Simulation summary

Pd3Cu5 (Cmmm) | HSE06 | mean atomic volume 13.2 Å³ per atom
Zr₂BiSb (R3m), -0.75% [0001] uniaxial strain | PBEsol | mean atomic volume 24.9 Å³ per atom
Mg₃Sc₂Ru (P4/mmm) | r2SCAN+SOC | mean atomic volume 20.9 Å³ per atom
AuGeSb (P3m1) | optB86b-vdW | mean atomic volume 22.2 Å³ per atom
ZrMoSn₂S₈ (C2/m) | PET-MAD-S 1.6 (machine-learned potential) | mean atomic volume 23.3 Å³ per atom
MgPb2S2Se (I4/mmm), at 2 GPa | PET-OMAD-S (machine-learned potential) | mean atomic volume 23.2 Å³ per atom
Y₆Sb₃Te₂Se (C2/m) | r2SCAN+SOC | mean atomic volume 28.7 Å³ per atom
RbAgZnSe₂ (Cmme) | HISS | mean atomic volume 28.6 Å³ per atom
Zr₄N₃ (R-3m) | PBEsol | mean atomic volume 13.5 Å³ per atom
La6N4SeS (C2/m) | MACE-MPA-0 (machine-learned potential) | mean atomic volume 21.2 Å³ per atom
1T-titanium disulfide | rVV10 | mean atomic volume 19.5 Å³ per atom [experiment: volume = 19.14 Å³/atom (diffraction)]
TaZrN2 (P-62m) | rMS-RPBEl | mean atomic volume 11.5 Å³ per atom
BaIrNiAs₂ (I-4m2) | HSE06 | mean atomic volume 20.8 Å³ per atom
Tl₂ZrF₆ (P-3m1), biaxial ε∥ = +3%, (0001) plane | r2SCAN | mean atomic volume 17.9 Å³ per atom
Mg₂Sn₃PbAs₄ (Pm) | HSE06 | mean atomic volume 24.8 Å³ per atom
V₅Ni (Cmmm) | SevenNet-0 (machine-learned potential) | mean atomic volume 13.1 Å³ per atom
LaY₂In₃ (P4/mmm) | PET-OMat-S (machine-learned potential) | mean atomic volume 28.0 Å³ per atom
tetragonal SiS2 (I-42d) | PBEsol | mean atomic volume 21.7 Å³ per atom [experiment: volume = 21.34 Å³/atom (diffraction)]
In2Sc3P2N3 (C2/m) | r2SCAN+D3(BJ) | mean atomic volume 15.2 Å³ per atom
AlPbO₃ (P-31m) | HSE06 | mean atomic volume 14.7 Å³ per atom
ScHf₄N₄ (I4/m) | r2SCAN-L | mean atomic volume 12.9 Å³ per atom
CuSn₂GaO₄ (C2/m) | HSE06 | mean atomic volume 14.4 Å³ per atom
B2 ZrRu (Pm-3m) | PBEsol | mean atomic volume 16.9 Å³ per atom [experiment: volume = 17.16 Å³/atom (diffraction)]
germanium disulfide (P3₁21) | r2SCAN | mean atomic volume 23.4 Å³ per atom [experiment: GeS2 (I-42d): volume = 22.88 Å³/atom (diffraction)]
KCP (Cc) | PBEsol | mean atomic volume 30.6 Å³ per atom
L10 CoPd | r2SCAN+rVV10 | mean atomic volume 13.0 Å³ per atom
SrCa2Sb2 (P-3m1) | SevenNet-l3i5 (machine-learned potential) | mean atomic volume 36.5 Å³ per atom
Y₂AsTe (R3m) | PBEsol | mean atomic volume 26.1 Å³ per atom
HgGeSb₂ (R-3m) | r2SCAN | mean atomic volume 25.4 Å³ per atom
ScZnAg₂ (P4mm) | vdW-DF2 | mean atomic volume 19.7 Å³ per atom
zinc-blende InSb (F-43m) | PBEsol | mean atomic volume 34.6 Å³ per atom [experiment: volume = 33.85 Å³/atom (diffraction)]
Ru4Al3Ge (Pmmm) | LAK | mean atomic volume 13.7 Å³ per atom